First-principles data

According to r²SCAN, ZrGeO4 (I41/amd) (remark: without LO-TO splitting) has a top optical phonon of 909 cm⁻¹. In experiments on ZrGeO4 (I41/a), the highest zone-centre phonon is 802 cm⁻¹ (powder, Raman spectroscopy).